First-principles data

- orthorhombic yttrium platinum boride YPt2B2 in Fddd: SCAN (remark: doubtful: it includes the strain energy of another functional's geometry) formation energy from the elements -0.80 eV per atom
- orthorhombic barium zinc oxide Ba3Zn2O5 in Immm: r2SCAN (remark: doubtful) effective mass of electrons 0.41 m0
- cubic intermetallic MnNi7 in Fm-3m, at 16 GPa: OFR2 electronic DOS in a window of about ±0.2 eV centered on the Fermi energy 1.031 states/eV per atom, spin polarization ratio near the Fermi energy -54.19 %, max. atomic spin moment ms 3.223 Bohr magnetons
- trigonal titanium tantalum thallium carbide Ti3TaTl2C2 in P3m1: r2SCAN V/N 15.4 Å3/atom
- tetragonal Ba2CuFeO3S in P4/nmm, -3.6% biaxial strain in the (100) plane: r2SCAN optical reflectivity at a wavelength of 589 nm 20.16 %, optical constant n at 589 nm 2.623, imaginary refractive index (589 nm) 0.121, optical constant n at 193 nm 2.058, imaginary refractive index (193 nm) 0.978
- rhombohedral cadmium gallium bismuth oxide Cd2GaBiO6 in R3: PBEsol lowest ω_opt(Γ) (< 0 if imaginary) 93.46 cm-1
- rhombohedral LaYSbP in R3m: WC electronic DOS in a window of about ±0.2 eV centered on the Fermi energy 0.167 states/eV per atom, avg. Fermi velocity vF 5.366 10⁵ m/s
- tetragonal intermetallic NbW in P4/mmm: PET-OMAD-S (machine-learned potential) formation energy from the elements -0.02 eV per atom
- tetragonal yttrium cobalt platinum silicide Y2CoPt3Si4 in P-4m2: vdW-DF-C09 calculated band gap Eg 0.00 eV
- AsCl3 in R-3, at 6 GPa: rev-vdW-DF2 (remark: without LO-TO splitting) maximum zone-center phonon frequency (no LO-TO splitting) 338 cm-1
- trigonal titanium oxide Ti6O in P-31m, -1% uniaxial strain along [0001]: PBEsol V/N 14.7 Å3/atom; vs observed: unstrained Ti6O (P-31m): volume 15.43 Å³/atom (diffraction)
- trigonal Cd7HgSe7Te in P3m1: MN12-SX calculated lowest direct bandgap 0.626 eV